Crystal, Symmetry, Case, observed, Theory, Remark, Result
Ca3SSe2, P3m1, -, -, DFT (PBE), -, mean electron effective mass 0.59 electron masses
In2NAs, Pmn21, +3.6% biaxial strain in the (001) plane, -, DFT (PBE), without LO-TO splitting, highest zone-center phonon frequency 447 cm⁻¹
Li2CoCl4, Cmmm, -, "ordered moment 2.19 μB (low temperature orthorhombic, for Co, 3.5 K, neutron powder diffraction)", DFT (PBEsol), -, largest spin moment on one atom 2.462 μB
HfSi3C2Ge2, Cm, -, -, DFT (PBEsol), -, mean distance from the Hf site to its first shell of neighbours 2.378 Å
Fe8Co5Pd3, Cmm2, +1.5% biaxial strain in the (001) plane, -, DFT (PBE), -, net magnetic moment 2.03 μB per atom
Hf2S2SeTe, P3m1, -, -, r2SCAN+rVV10, -, density of states within about 0.2 eV of the Fermi level 0.289 states/eV per atom
cubic STO, Pm-3m, -0.5% biaxial strain in the (001) plane, unstrained SrTiO3 (Pm-3m): volume 11.91 Å³/atom (diffraction), DFT (PBE), -, volume 12.2 Å³ per atom
Ta5Al2C3, R-3m, -, -, PET-OMat-S (machine-learned potential), -, lowest optical phonon at the zone centre (negative if imaginary) 54.66 cm⁻¹
LiCaHfNbO6, F-43m, -, -, MACE-MPA-0 (machine-learned potential), -, volume 13.3 Å³ per atom
GdGaAl2O6, Cm, -, -, r2SCAN+rVV10, -, largest spin moment on one atom 6.745 μB
SrAgSeH, P4/nmm, -, -, PET-MAD-S 1.6 (machine-learned potential), without LO-TO splitting, highest zone-center phonon frequency 894 cm⁻¹
Zr2MoN3, P-3m1, -, -, PET-OMat-S (machine-learned potential), -, bulk modulus 250 GPa
ZrSeS, P3m1, on the lattice of SnSeS, -, PBE+D3(BJ), -, hole mass (harmonic mean over directions) 0.623 m_e
Si3Ge5, Pmm2, +1.5% biaxial strain in the (100) plane, -, DFT (PBEsol), -, lowest optical phonon at the zone centre (negative if imaginary) 78.48 cm⁻¹
Zn2SSe, P6_3mc, +1% biaxial strain in the (0001) plane, -, PET-OMat-S (machine-learned potential), -, "energy relative to the unstrained cell 1.783 meV/atom; mean in-plane stress, positive in tension 1.292 GPa"
Ga5P2As2Sb, R3m, -, -, PET-OMAD-S (machine-learned potential), -, formation energy -0.27 eV per atom
MgHgZn2, Fm-3m, -, -, DFT (PBEsol), without LO-TO splitting, highest zone-center phonon frequency 201 cm⁻¹
InAlGa2N3P, Pm, -2% biaxial strain in the (001) plane, -, RPBE, -, volume 14.6 Å³ per atom
Ti2IrPdSi4, Pm, -3% biaxial strain in the (001) plane, -, MACE-MPA-0 (machine-learned potential), -, volume 14.0 Å³ per atom
Ba2TiSnO6, P4/mmm, +1% uniaxial strain along [001], -, DFT (PBE), -, mean transverse strain -0.250 %
TaVO4, Pmn2_1, on the lattice of TaNbO4, -, DFT-LDA, -, density of states within about 0.4 eV of the Fermi level 0.376 states/eV per atom; spin polarisation near the Fermi level 59.88 %; largest spin moment on one atom 1.688 μB
YGa2, P6/mmm, -, "a = 4.217, c = 4.111 Å (diffraction)", DFT (PBEsol), -, lattice constant a 4.161 Å; lattice constant c 4.038 Å; density 6.263 g/cm³; mean distance to the nearest neighbour 2.648 Å
titanium orthosilicate, Cmmm, on the lattice of GeSiO4, -, mBJ, -, calculated band gap 2.37 eV
InGaAlP3, Cm, at 2 GPa, -, DFT (r2SCAN), -, hole mass (harmonic mean over directions) 0.297 m_e